First-principles data

Q: What does DFT (r2SCAN) give for Hf2B (space group R-3m) (remark: without LO-TO splitting)?
A: The highest zone-center phonon frequency is 782 cm-1.

Q: What does DFT (r2SCAN) give for In2Ga4P3Sb3 (space group P3m1)?
A: The formation energy is -0.3 eV/atom.

Q: What does DFT (r2SCAN) give for Sb4AlNAs4 (space group No. 82) ([110] axis strained uniaxially by -0.5%)?
A: The lattice constant c is 7.285 Å, the density is 5.524 g/cm³, the mean distance to the nearest neighbour is 2.348 Å, the shortest distance from As to its first shell of neighbours is 2.450 Å, the longest distance from As to its first shell of neighbours is 2.686 Å and the mean transverse strain is 0.138 %.

Experiment gives unstrained RuAl2 (Fddd) a band gap of 0.3 eV (polycrystal, 95% dense, Arrhenius fit of resistivity above 500 K).
Q: What does DFT (r2SCAN) give for RuAl2 (space group No. 139) ([001] axis strained uniaxially by +0.75%)?
A: The computed band gap is 0.0 eV.

Q: What does PET-MAD-S 1.6 (machine-learned potential) give for Ag2Zn3 (space group No. 166)?
A: The volume is 15 Å³/atom.

Task: estimate the TPSS result for Ru7Ir (space group Fmm2).
Answer: density of states within about 0.2 eV of the Fermi level 0.782 states/eV per atom

Q: What does DFT (PBEsol) give for TiNb2CN2 (space group I4/mmm)?
A: The density of states within about 0.2 eV of the Fermi level is 0.385 states/eV per atom, the shear modulus (Hill average) is 167.9 GPa, the Young's modulus (Hill average) is 423.5 GPa, the elastic constant C11 is 552.2 GPa, the elastic constant C12 is 276.5 GPa and the elastic constant C13 is 132.7 GPa.

Q: What does HSE12 give for TaWMo (space group No. 38)?
A: The volume is 16 Å³/atom.